| Compound | Symmetry | Case | Method | Remark | Result | experiment |
|---|---|---|---|---|---|---|
| PdCa4O6 | R-3c, rhombohedral | - | mBJ | doubtful | direction-averaged hole mass mh (harmonic mean) 2.395 m_e | - |
| VLaS4 | I4_1/a, tetragonal | - | GW (G0W0@r²SCAN) | - | calculated direct gap Eg,dir 1.902 eV | - |
| Cr3La2Si | P6_3/mmc, hexagonal | in the U2Cr3Si lattice | r2SCAN | - | average nearest-neighbor distance ⟨dNN⟩ 2.630 angstrom; ⟨dNN⟩ (La site, 16-fold coordination) 2.981 angstrom | - |
| Zn8Mg | I4/mmm, tetragonal | - | r2SCAN | - | unit-cell parameter a 8.300 angstrom; lattice parameter c 3.891 angstrom; D_calc 6.782 g/cm³; average nearest-neighbor distance ⟨dNN⟩ 2.684 angstrom | - |
| Ge6SnSi3C6 | Pm | - | TASK | doubtful | direction-averaged hole mass mh (harmonic mean) 0.351 m_e | - |
| Ag4Pd3Mn | Immm, orthorhombic | ferromagnetic (110) planes stacked antiferromagnetically | PBEsol | - | mean atomic volume 15.5 Å³/atom | - |
| ZnCdCaSi2 | I-4m2, tetragonal | - | LDA | - | mean atomic volume 18.8 Å³/atom | - |
| GaAlCoEr | Cmc2_1, orthorhombic | - | PBEsol | - | magnetic moment 0.69 μB/atom | - |
| NiGeO3 | R32, rhombohedral | R32 configuration, 88% heteroatomic pairs | HSE06 | not the ground state | mean atomic volume 9.4 Å³/atom | - |
| UAl3 (uranium trialuminide) | Pm-3m, cubic | under uniaxial strain of +2.25% in the [001] direction | TM | not the ground state | magnetic moment 0.60 μB/atom | - |
| CoRu2Sc | P4/mmm, tetragonal | - | HSE06 | - | calculated VBM–CBM gap 0.00 eV | - |
| Nb2MoVS8 | Pmm2 | - | r²SCAN+D3(BJ)-ATM | - | mean atomic volume 18.9 Å³/atom | - |
| C2H5Cl | P2_1/c, monoclinic | 2 GPa | r²SCAN+D4 | - | calculated VBM–CBM gap 5.94 eV | - |
| VZr2S4Se2 | Cm, monoclinic | - | r²SCAN+D3(BJ) | - | D_calc 4.419 g/cm³; average nearest-neighbor distance ⟨dNN⟩ 2.493 angstrom; unit-cell parameter a 18.68 angstrom; b 3.579 angstrom; lattice parameter c 5.839 angstrom; lattice angle β of the conventional cell 90.08 ° | - |
| BiPbTe3 | P-31m, trigonal | in the GeBiTe3 lattice | LDA | - | N(E) within ~0.2 eV of EF 0.203 states/eV per atom | - |
| SnGe3S4 | Pmmm, orthorhombic | - | PBEsol | - | ΔHf -0.32 eV atom⁻¹ | - |
| Nb3Au | Pm-3n | -3.6% biaxial strain in the (001) plane, other dimensions held | r2SCAN | - | N(E) within ~0.2 eV of EF 1.276 states/eV per atom; energy difference ΔE with respect to the unstrained lattice 76.33 meV atom⁻¹; mean in-plane stress (negative in compression) -20.67 GPa | - |
| MnZnAsO | P4/nmm, tetragonal | AFM ↑↓↑↓ | HSE06 | - | largest single-site spin moment (m_max) 4.167 μB | - |
| TaO2 (tantalum dioxide) | P2_1/c, monoclinic | - | rSCAN | doubtful: it includes the strain energy of another functional's geometry | ΔHf -2.90 eV atom⁻¹ | - |
| Cu2NiBa | R3m, rhombohedral | - | M11-L | - | calculated VBM–CBM gap 0.00 eV | - |
| SrZrSe3 (strontium zirconium selenide) | Pnma, orthorhombic | under uniaxial strain of -1% in the [001] direction | r2SCAN | - | effective mass of electrons 0.53 m_e | - |
| PbAg4 | R-3m, rhombohedral | - | MACE-MPA-0 (machine-learned potential) | without LO-TO splitting | ω_max(Γ) 144 cm⁻¹ | - |
| monoclinic KO3Cl | P2_1/m, monoclinic | - | HSE06@PBE | - | calculated VBM–CBM gap 7.15 eV | band gap 8.0 eV (reflection and photoemission yield spectra) |
| ReKF6 | Fm-3m, cubic | under uniaxial strain of +3% in the [110] direction | HLE17 | - | DOS spin polarization near EF 100 %; largest single-site spin moment (m_max) 1.658 μB | - |